First-principles data

With r²SCAN+rVV10, we obtain for a neutral Ge_i center in BiGeSbTe4 [R3m] (28-atom cell) a largest displacement of a host atom of 0.357 Å.
With r²SCANh, we obtain for C$_2$Ge$_3$Si$_5$ [C2, No. 5] a calculated largest gap near E$_F$ of 1.297 eV and a calculated E$_{gap}$ (HOMO-LUMO) of 1.297 eV.
With SevenNet-l3i5 (machine-learned potential), we obtain for the (010) surface of CoNiB2 [Amm2] (5.7 Å film) a surface formation energy of 2.39 J/m^2.
With PBE, we obtain for the (11$\bar{2}$0) surface of C$_2$Ge$_5$Si [P3m1, No. 156] (7.2 Å film) a calculated band gap E$_g$ of 0.33 eV.
Calculations on P on the Si site (site 3 of 7) in GeSi$_7$ [P1, No. 1] (1 in 28) with GFN1-xTB (tight binding) yield a calculated largest gap near E$_F$ of 0.456 eV and a calculated E$_{gap}$ (HOMO-LUMO) of 0.000 eV.
With PBE, we obtain for FeMnNi$_2$ [P4mm, No. 99] a lattice parameter along the a axis of 2.467 Å, a cell length c of 7.232 Å, a calculated density of 8.611 g/cm^3, an average distance from each atom to its closest neighbor of 2.466 Å and a minimum interatomic distance of 2.465 Å.
As measured, the (110) surface of InP (F-43m) has an electron affinity of 4.38 eV (single crystal, (110) face, photoelectric threshold minus gap). With PBEsol, we obtain for the (110) surface of indium(III) phosphide (16.6 Å film) a CBM depth below vacuum of 4.22 eV.
With MACE-MPA-0 (machine-learned potential), we obtain for Pd$_3$Pt$_2$ [Immm, No. 71] (remark: without LO-TO splitting) a highest Γ-point phonon frequency of 184 1/cm.
With PBEsol, we obtain for Ge on the As site in lithium iron arsenide [P4/nmm, No. 129] (1 in 8) (remark: doubtful: the cells may be in different spin or electronic states, so their differences needn't come from the stated change) a net magnetic moment of the simulation cell (spin only) of 3.408 μB.
With PBEsol, we obtain for the (001) surface of PdPtTe$_4$ [P2$_1$/c, No. 14] (6.6 Å film) a CBM depth below vacuum of 4.62 eV.
With HSE06@PBE, we obtain for CaF$_6$MgRb$_2$ [Fm$\bar{3}$m, No. 225] a calculated largest gap near E$_F$ of 8.927 eV and a calculated E$_{gap}$ (HOMO-LUMO) of 8.927 eV.
Calculations on MoRu$_4$ [P$\bar{6}$m2, No. 187] with LDA yield a density of states within about 0.4 eV of the Fermi energy of 0.909 states/eV per atom.
In experiments on ZnO (wurtzite, P63mc), the electronic permittivity is 3.75. Calculations on zinc(II) oxide [F$\bar{4}$3m, No. 216] with PBE (remark: doubtful) yield a direction-averaged optical dielectric constant of 7.301.
Calculations on the (0001) surface of hexagonal-diamond germanium (10.0 Å film, hydrogen-capped) with PBE yield a γ (relative to bulk and molecular H$_2$) of 0.289 J/m^2.
With LDA, we obtain for the (010) surface of AgCuO$_2$ [C2/m, No. 12] (5.7 Å film) a vacuum work function of 6.34 eV.
Calculations on the (110) surface of Ag$_2$AuTi [P4/mmm, No. 123] (7.1 Å film) with PBEsol yield a surface formation energy of 1.22 J/m^2.
Experimentally, bulk SiO2 (phase not stated) has a band gap of 9.0 eV (indirect). Calculations on the (110) surface of silicon dioxide [C222$_1$, No. 20] (13.0 Å film) with rev-vdW-DF2 yield a calculated band gap E$_g$ of 1.68 eV.
Calculations on Ta on the Nb site (site 4 of 4) in Nb$_2$S$_3$Se [P3m1, No. 156] (8.33% Ta) with GFN1-xTB (tight binding) yield a density of states within about 0.4 eV of the Fermi energy of 0.963 states/eV per atom.
Calculations on the (11$\bar{2}$0) surface of CInNbTi [P$\bar{6}$m2, No. 187] (7.9 Å film) with PBEsol yield a vacuum work function of 3.67 eV.
Calculations on the (001) surface of rock-salt CsCl [Fm-3m] (14.2 Å film) with PBE yield a CBM depth below vacuum of 1.13 eV.
With PBEsol, we obtain for N$_2$TiZr [C2/m, No. 12] a lattice parameter along the a axis of 16.16 Å, a lattice parameter b of 3.109 Å and a cell length c of 5.390 Å.
Calculations on the (010) surface of Cs6InAs3 [P21/m] (12.9 Å film) with HSE06@PBE yield a CBM depth below vacuum of 1.47 eV.
With PBEsol, we obtain for N$_3$NbTi$_2$ [Immm, No. 71] a calculated band gap E$_g$ of 0.00 eV.
In the lab, Ni (Fm-3m) shows a volume of 10.94 Å³/atom (293 K, diffraction). Calculations on Ni [Fm-3m] with EAM (force field) yield a volume per atom of 10.9 A^3/atom.
With PBE, we obtain for O$_4$TiZr [P2$_1$/c, No. 14] an average nearest-neighbor distance around Ti (CN = 6) of 1.989 Å.
Calculations on ScIn2Ga3Al6P12 [P1] with PBE yield an electron band mass of 0.32 m0.
With LDA, we obtain for a (001) film of NiCu (about 8 Å thick ({311} on the underlying cubic axes), with Mn for the outermost Cu) a vacuum work function of 4.42 eV.
With WC, we obtain for Hf3ScN4 [Pm-3m] (remark: doubtful) a density of states within about 0.4 eV of the Fermi energy of 0.267 states/eV per atom.
As measured, SnSSe (alloy, P-3m1) has a band gap of 1.59 eV (nanostructure, diffuse reflectance). Calculations on a sheet of SnSSe [P63mc] (1 layer) with r²SCAN+rVV10 yield a calculated band gap E$_g$ of 1.21 eV.
With PBE+D3(BJ), we obtain for the (11$\bar{2}$0) surface of BrKO$_3$ [R3m, No. 160] (12.1 Å film) (remark: doubtful: it includes the strain energy of another functional's geometry) a surface formation energy of 0.27 J/m^2.
With optB88-vdW, we obtain for the (100) surface of InN$_6$Sc$_5$ [C2/m, No. 12] (9.6 Å film) a CBM depth below vacuum of 3.09 eV.
With PET-MAD-S 1.6 (machine-learned potential), we obtain for tetratantalum hafnium pentacarbide [C2/m, No. 12] a ΔH$_f$ of -0.82 eV/atom.